Simulation summary

At the HSE06 level, CsCuF6 (R-3) (remark: doubtful: two programs disagree under PBEsol) shows a volume of 18 Å³/atom. According to LAK, 2H-WTe2 (at a pressure of 4 GPa) has a calculated smallest direct gap of 1.227 eV. At the PET-OMAD-S+D3(BJ) (machine-learned potential) level, tetragonal Ag2LiSbSe4 (I-42m) shows a formation energy of -0.2 eV/atom. According to HSE06, orthorhombic GaTaO4 (P21212) has a calculated band gap of 4.4 eV. Experimentally, GaTaO4 (P2/c) has a band gap of 4.61 eV (powder, diffuse reflectance). At the HSE06 level, PdAuCu3 (C2/c) shows a density of states within about 0.2 eV of the Fermi level of 0.225 states/eV per atom. At the PBEsol level, tetragonal Sr2PtAuZn12 (I4/mmm) shows a formation energy of -0.2 eV/atom. At the TM level, tr3-CaSi2 shows a volume of 22 Å³/atom. In the lab, CaSi2 (P-3m1) shows a volume of 22.25 Å³/atom (diffraction). According to r2SCAN+rVV10, trigonal Y2Ag4In3 (P-3m1) (remark: doubtful: it includes the strain energy of another functional's geometry) has a formation energy of -0.3 eV/atom. At the DD-RSH-CAM level, tetragonal CaMgGe2P4 (I-4) (fixed CaMgSi2P4 cell) shows a calculated band gap of 1.4 eV. At the r²SCAN level, monoclinic NbAs2 (C2/m) (-2% (100) biaxial strain) shows a calculated band gap of 0.0 eV. Measurements on unstrained NbAs2 (C2/m) find a band gap of 0 eV (a metal, no gap). According to PET-MAD-S 1.6 (machine-learned potential), Ba3SiBr2 (Immm) has a formation energy of -1.6 eV/atom. According to rVV10, orthorhombic C3H5N3O8 (Cmc21) ((001) biaxial strain, ε∥ = -1.5%, ε⊥ = 0) (remark: doubtful) has an electron effective mass of 6.33 m_e. According to r²SCAN, KInSe2 (I-42d) has a volume of 33 Å³/atom. Measurements on KInSe2 (C2/c) find a volume of 31.17 Å³/atom (diffraction). At the PBEsol+DMFT level, trigonal Sc2TiN3 (P-3m1) shows a calculated band gap of 0.0 eV. At the M11 level, monoclinic Au2HgSiS3Se (Cm) (remark: doubtful) shows a calculated smallest direct gap of 5.453 eV. At the AM05 level, tetragonal Ga2TeSe4 (I4/m) (uniaxial strain ε = +2% along [001]) shows a calculated band gap of 1.5 eV.